Simulation summary

Ge3Te2Se (P-3m1), (10-11) surface plane by r2SCAN+rVV10 (remark: perhaps lowered by a distortion) → surface energy 0.37 J/m2
PbZrO4 (I41/a) by an optimally tuned hybrid (PBE-based, with a spin-orbit correction) → calculated excess of the least direct gap over the band gap, by the optimally tuned hybrid 0.00 eV
CaZnBi2 (P4/nmm), (100) surface plane by r2SCAN → work function 3.84 eV
Ta3SiC (Cmcm), (130) surface plane, slab: large by RPBE → adsorption energy of OH by RPBE -0.82 eV
KCa7V8O16 (C2) by HSE06 → largest atomic moment 2.23 μB, magnetisation 0.16 T, lead of parallel spins over the best other order -115 meV per magnetic atom
Pd3Te2 (Cmcm), (130) surface plane, slab: large by r2SCAN → adsorption energy of O by r2SCAN 2.26 eV, adsorption energy of CO by r2SCAN -0.51 eV, adsorption energy of O less that of CO by r2SCAN 2.773 eV
Ag8CrSn3Te4S8 (Fmm2) by r2SCAN+rVV10 → net magnetic moment 0.00 μB/atom
lanthanum hafnate pyrochlore, neutral hafnium-site vacancy (VHf) by r2SCAN → change of the net moment by a vacancy 0.00 μB
alpha-Ga4GeO8 by r2SCAN+rVV10 → density-of-states mass of the electrons 0.29 mₑ, density-of-states mass of the holes 7.04 mₑ, electrons' least distance to the next band, among the states near their edge 2.68 eV, electron mass in the lightest direction 0.27 mₑ, electron mass in the heaviest direction 0.32 mₑ, distance from the electrons' edge to the other spin's 0.00 eV
MgBe2N2 (P-3m1) by r2SCAN+rVV10 → elongation of the equilibrium shape 1.051, flatness of the equilibrium shape 1, share of the equilibrium shape on its main form of face 87 %, mean surface energy of the equilibrium shape 1.46 J/m², formation energy of a 5 nm particle -1.161 eV per atom, sphericity of the equilibrium shape 0.84
Mg3NF3 (Pm-3m) by a hybrid's calculation of manganese's light (HSE06 ΔSCF on r2SCAN+U's structure, scaled to measurement) → energy of Mn²⁺'s emission 1.811 eV
SnSeS (P21/c) by DD-r2SCANH with spin-orbit coupling → excess of the least direct gap over the band gap by DD-r2SCANH 0.00 eV